Computed values

When BN (F-43m) is measured, the volume is 5.91 Å³/atom (diffraction).
Q: What does DFT (LDA) give for r-BN (R3m)?
A: The volume is 8.6 Å³ per atom.

Q: What does DFT-r2SCAN give for orthorhombic TaSnW₂S₈ (Pmm2, #25)?
A: The theoretical band gap is 0.00 eV.

Task: estimate the DFT-r2SCAN result for orthorhombic ordered Cd₀.₈Hg₀.₂Te (Imm2, #44) (+1% uniaxial deformation along [100]).
Answer: hole mass (harmonic mean over directions) 0.164 m_e, energy relative to the unstrained cell 0.372 meV/atom and uniaxial stress, positive in tension 0.390 GPa

Task: estimate the MACE-MPA-0 (machine-learned potential) result for monoclinic WTi₃Si₄ (Pm, #6) (external pressure of 2.5 GPa).
Answer: volume 14.2 Å³ per atom

Task: estimate the HSEsol result for a sheet of AlNbSe2Te2 (remark: doubtful: this k-mesh is coarse for a metal).
Answer: work function 5.25 eV

Q: What does DFT-PBE give for monoclinic WNb₂SnS₈ (C2/m, #12)?
A: The energy of formation is -0.71 eV per atom.

Experimentally, unstrained H2PbFe2As2O10 (C2/m) has a volume of 11.50 Å³/atom (diffraction).
Task: estimate the PET-OMat-S (machine-learned potential) result for monoclinic H₂PbFe₂As₂O₁₀ (C2/m, #12) ((100) biaxial strain, ε = -2%).
Answer: volume 11.8 Å³ per atom

Measurements on unstrained FeS2 (Pnnm) find a volume of 13.61 Å³/atom (diffraction).
Task: estimate the DFT-r2SCAN result for marcasite FeS₂ (Pnnm, #58) ((001) biaxial strain, ε = +1.5%).
Answer: volume 13.8 Å³ per atom

Task: estimate the MACE-MPA-0 (machine-learned potential) result for rhombohedral Hf₃Si₃N₈ (R3, #146).
Answer: volume 11.6 Å³ per atom

Task: estimate the DFT (LDA) result for tetragonal BeSeO₄ (I4̄, #82).
Answer: theoretical band gap 4.16 eV

Q: What does DFT-PBEsol give for cubic LaBe (Pm3̄m, #221) (remark: without LO-TO splitting)?
A: The top optical phonon is 307 cm⁻¹.

Q: What does GFN1-xTB (tight binding) give for trigonal ZrWSe₂S₂ (P3m1, #156) (remark: doubtful: it relaxed to a cell whose proportions differ from the given one's by over 8%; without LO-TO splitting)?
A: The top optical phonon is 377 cm⁻¹.

Q: What does DFT (LDA) give for Zn2AsBr (R3m)?
A: The energy of formation is -0.39 eV per atom.

Q: What does DFT-HSE06 give for trigonal Hf₂GeO₆ (P3̄m1, #164)?
A: The theoretical smallest direct gap is 3.817 eV.

Q: What does rev-vdW-DF2 give for monoclinic ordered Sn₀.₆₂₅Ge₀.₃₇₅O (Cm, #8) (external pressure of 1 GPa)?
A: The volume is 16.2 Å³ per atom.

Task: estimate the DFT-PBE result for rhombohedral ordered Cs₂Hg₀.₅Cd₀.₅Te (R3̄m, #166) ((0001) biaxial strain, ε = -2%) (remark: doubtful).
Answer: hole mass (harmonic mean over directions) 0.766 m_e

Q: What does DFT-PBE give for Ti5CN4 (Immm) (-2.4% uniaxial strain along [001], other dimensions held)?
A: The density of states within about 0.2 eV of the Fermi level is 0.375 states/eV per atom, the energy relative to the unstrained cell is 9.806 meV/atom and the uniaxial stress, positive in tension is -13.47 GPa.

Q: What does DFT-r2SCAN give for cubic ordered CuZnAs₀.₂₅P₀.₇₅ (P4̄3m, #215)?
A: The energy of formation is -0.11 eV per atom.

Task: estimate the PET-MAD-S 1.6 (machine-learned potential) result for rhombohedral Ca₃BN₂Br₃ (R32, #155).
Answer: elastic constant C44 11.05 GPa, Poisson's ratio (Hill average) 0.246, longitudinal speed of sound in a polycrystal 3.550 km/s, transverse speed of sound in a polycrystal 2.061 km/s and elastic Debye temperature 233.2 K

Q: What does DFT-PBE give for rhombohedral Ti₆NbN₇ (R3̄m, #166)?
A: The volume is 9.8 Å³ per atom.

Q: What does r2SCAN+rVV10 give for tetragonal Fe₂PCl (P4mm, #99) (+1% uniaxial deformation along [110])?
A: The net moment is 1.31 μB per atom.

Q: What does r2SCAN+D3(BJ) give for Sn3S5Se (P3m1)?
A: The hole mass (harmonic mean over directions) is 0.563 m_e.

Task: estimate the DFT-PBE result for tetragonal ordered Ta₀.₅Nb₀.₅Co₃ (P4/mmm, #123) (+0.8% uniaxial deformation along [001]).
Answer: density of states within about 0.2 eV of the Fermi level 1.025 states/eV per atom, energy relative to the unstrained cell 0.614 meV/atom and uniaxial stress, positive in tension 2.112 GPa

Task: estimate the DFT-PBE result for HfCSi (Fdd2) (at 1.5 GPa).
Answer: volume 13.9 Å³ per atom

Task: estimate the PET-MAD-S 1.6 (machine-learned potential) result for TiHfCN (R3m) (-1% uniaxial strain along [11-20]).
Answer: energy relative to the unstrained cell 1.543 meV/atom and uniaxial stress, positive in tension -4.330 GPa

Experimentally, unstrained InGaO3 (P63/mmc) has a volume of 11.42 Å³/atom (diffraction).
Q: What does PET-OMat-S (machine-learned potential) give for rhombohedral InGaO₃ (R3̄, #148) (+1% uniaxial deformation along [11̄00])?
A: The volume is 11.7 Å³ per atom.

Task: estimate the rev-vdW-DF2 result for trigonal HfSn₃S₃Se₅ (P3m1, #156).
Answer: energy of formation -0.67 eV per atom

As measured, Fe (phase not stated) has a Debye temperature of 467 K (calorimetric, approximate high-temperature limit).
Task: estimate the DFT-PBE result for fcc Fe (remark: not the ground state).
Answer: elastic Debye temperature 597.2 K

Q: What does MACE-MPA-0 (machine-learned potential) give for MgCdZn2O4 (P4/mmm)?
A: The volume is 11.0 Å³ per atom.

Experiment gives Gd2O3 (C2/m) a Debye temperature of 362 K (polycrystal, from elastic constants, sonic resonance). Experiment gives Gd2O3 (cubic, Ia-3) a Poisson's ratio of 0.276 (293 K).
Task: estimate the DFT-r2SCAN result for tetragonal Gd₂O₃ (P4̄m2, #115).
Answer: elastic constant C44 27.95 GPa, largest spin moment on one atom 6.747 μB, Poisson's ratio (Hill average) 0.316, longitudinal speed of sound in a polycrystal 4.851 km/s, transverse speed of sound in a polycrystal 2.517 km/s and elastic Debye temperature 330.7 K

Q: What does DFT-PBE give for trigonal AuIn₂ (P3̄m1, #164)?
A: The density of states within about 0.2 eV of the Fermi level is 0.400 states/eV per atom and the mean Fermi velocity is 10.75 10⁵ m/s.

Task: estimate the DFT-PBE result for tetragonal Fe₇Co₃Pd₃Ni (P4mm, #99) ((001) biaxial strain, ε = +1.2%).
Answer: lattice constant a 2.761 Å, lattice constant c 23.12 Å, density 8.911 g/cm³, mean distance to the nearest neighbour 2.536 Å, shortest distance from Pd to its first shell of neighbours 2.681 Å and longest distance from Pd to its first shell of neighbours 2.761 Å